| compound | symmetry | case | functional | remark | result | experimental value |
|---|---|---|---|---|---|---|
| ceria (CeO2) | Fm-3m | +1% [110] uniaxial strain | PET-OMat-S (machine-learned potential) | - | V/N 13.6 A^3/atom | unstrained CeO2 (Fm-3m): volume 13.20 Å³/atom (diffraction) |
| TlAlP2 | R3m | - | PBE+D4 | without LO-TO splitting | highest-frequency Γ mode without LO–TO splitting 419 cm⁻¹ | - |
| CdS | P63mc | on the lattice of CdSe | PET-OMat-S (machine-learned potential) | - | c44 16.35 GPa; Poisson's ratio from the Hill-averaged bulk and shear moduli 0.225; polycrystalline longitudinal sound velocity 3.553 km s⁻¹; shear sound speed (polycrystalline) 2.117 km s⁻¹; elastic Debye temperature θ_D 224.8 K | unstrained CdS (P63mc): Poisson's ratio 0.364 (isotropic average of measured elastic constants), longitudinal speed of sound 4.5 km/s (300 K), Debye temperature 215 K (from elastic constants, low-temperature limit, T = 0); unstrained CdS (hexagonal, P63mc): C44 14.9 GPa (single crystal, 298 K); unstrained CdS (hexagonal, class 6mm, P63mc): transverse speed of sound 1.8 km/s (piezoelectrically stiffened shear mode v4D) |
| hexagonal InN | - | (0001)-plane biaxial strain: +2.4% | GFN1-xTB (tight binding) | - | V/N 17.9 A^3/atom | unstrained InN (P63mc): volume 15.39 Å³/atom (diffraction) |
| Hf2Ta5N7 | C2/m | - | DFT-r2SCAN | - | formation enthalpy -1.25 eV/atom | - |
| MgSO4 | Cmcm | -2.25% uniaxial strain along [010], other dimensions held | DFT-r2SCAN | - | average nearest-neighbour interatomic distance 1.554 Å; min. Mg–1NN distance 1.987 Å; longest center-to-vertex distance in the Mg coordination polyhedron 2.125 Å | - |
| Si2GeO6 | C222 | - | PBE0@PBE | - | computed direct band gap 7.424 eV | - |
| Sc2AlN3 | C2/m | -3% uniaxial strain along [100] | DFT-PBEsol | doubtful: the gap is so narrow that the bands may be inverted | electron band mass 0.25 mₑ | - |
| WSiC2 | P3m1 | - | DFT-r2SCAN | doubtful: the average over energy may be far from the value at the Fermi level itself, and can even change the other way | electronic density of states near the Fermi level (within about 0.2 eV) 0.334 states/eV per atom | - |
| Ru2NiSi6 | P-3m1 | - | PET-OMat-S (machine-learned potential) | - | formation enthalpy -0.32 eV/atom | - |
| fluorite-type SrCl2 | - | +1.5% shear, axes [110] and [001] | DFT-PBE | - | lowest Γ-point phonon frequency excluding acoustic modes (imaginary reported as negative) 123.5 cm⁻¹; average high-frequency dielectric constant 2.884; isotropically averaged refractive index n(λ → ∞) 1.698 | unstrained SrCl2 (Fm-3m): electronic permittivity 2.86 (single crystal, 300 K, from classical oscillator fit to measured reflectivity, far-infrared reflectivity), refractive index 1.6 |
| Cd2AsCl | P3m1 | (0001)-plane biaxial strain: +2.4% | DFT-PBE | - | cell parameter a 4.600 Å; lattice constant c 6.869 Å; crystal density 4.422 g/cm³; average nearest-neighbour interatomic distance 2.666 Å; min. As–1NN distance 2.572 Å; longest center-to-vertex distance in the As coordination polyhedron 2.662 Å | - |
| zinc-blende AlAs | F-43m | - | SCAN | - | V/N 22.8 A^3/atom | volume 22.67 Å³/atom (diffraction) |
| CrAl3 | Pm-3m | - | DFT-r2SCAN | - | V/N 14.8 A^3/atom | - |
| TiO2 | P3_121 | at p = 5 GPa | RPBE | - | computed energy band gap 3.45 eV | TiO2 (TiO2(B)): band gap 3.0 eV (n-type) |
| BaF2 | Fm-3m | on the lattice of SrF2 | r²SCAN+rVV10 | - | computed direct band gap 7.886 eV | unstrained BaF2 (fluorite, Fm-3m): smallest direct gap 11.0 eV (single crystal, Γ15-Γ1 interband transition, above exciton peak, reflection spectra) |